Q: What does DFT-HSE06 give for AgSSeY (P3m1) (+1% biaxial strain in (0001), no Poisson relaxation)?
A: The calculated E_g (direct) is 2.630 eV.

Q: What does HSE06+D3(BJ) give for CuAu-ordered copper aluminum selenide (P-4m2)?
A: The calculated E_g (direct) is 2.142 eV.
In experiments on CuAlSe2 (chalcopyrite, I-42d), the band gap is 2.67 eV (298 K).

Task: estimate the HSE12s result for MgO2Zn (I4_1/amd) (-2.4% strain along the [001] axis, no transverse cell relaxation).
Answer: calculated E_g (direct) 5.528 eV
Measurements on MgO2Zn (alloy, P63mc) find a band gap of 4.5 eV (film).

Q: What does GW (G0W0 from PBEsol) give for BiP3 (R3)?
A: The calculated E_g (direct) is 0.988 eV.

Task: estimate the HSE06+D3(BJ) result for PtS8SnZr2 (P3m1) (in the Zr2SnPtSe8 lattice).
Answer: calculated E_g (direct) 1.955 eV

Task: estimate the DD-r2SCANH result for HfO3Sn (R3m).
Answer: calculated E_g (direct) 4.355 eV

Task: estimate the DFT-HSE06 result for Mg5ZnO6 (P2/m).
Answer: calculated E_g (direct) 5.699 eV

Task: estimate the DFT (LDA) result for Ga2InLuN4 (P3m1) (in the ScInGa2N4 lattice).
Answer: calculated E_g (direct) 1.125 eV